DFT results

With r²SCAN, we obtain for a (032) slab of triclinic Be8Sn7SiAs12P4 (space group No. 1) (remark: may be polar) a γ_surf of 0.92 J/m2. Calculations on orthorhombic Nd5AgTe4 (space group No. 71) with r²SCAN yield an incompressibility of 60 GPa. Experiment gives Rb3Au7 (Cmmm) a volume of 26.86 Å³/atom (diffraction). With r²SCAN, we obtain for orthorhombic Rb3Au7 (space group No. 65) a cell volume per atom of 27.6 Å3/atom. With GGA-PBEsol, we obtain for tetragonal Y7TaPd40Sn8 (space group No. 139) a cell volume per atom of 17.4 Å3/atom.